First-principles data

Compound; Symmetry; System; Method; Cell volume per atom [Å³/atom]; expt.
BiAlRh4Zr2; R-3m, rhombohedral; -; r2SCAN meta-GGA; 17.1; -
TiGeSi; C2/c, monoclinic; -; WC; 14.8; -
Y2TeSe; R-3m; -; optB88-vdW; 26.7; -
InAg; P4/mmm, tetragonal; +2.4% biaxial strain in the (001) plane; r2SCAN+D4; 20.6; -
GaInSe2; I4/mcm, tetragonal; +0.8% uniaxial strain along [100]; GGA-PBE; 27.6; -
Si3GeTa2; F222, orthorhombic; -; r2SCAN meta-GGA; 16.3; -
3C-SiC; -; -0.5% biaxial strain in the (001) plane; PET-OMat-S (machine-learned potential); 10.4; unstrained SiC (F-43m): volume = 10.35 Å³/atom (diffraction)
V2Cu3Sb4; P6_3/mmc, hexagonal; -; GGA-PBEsol; 17.9; -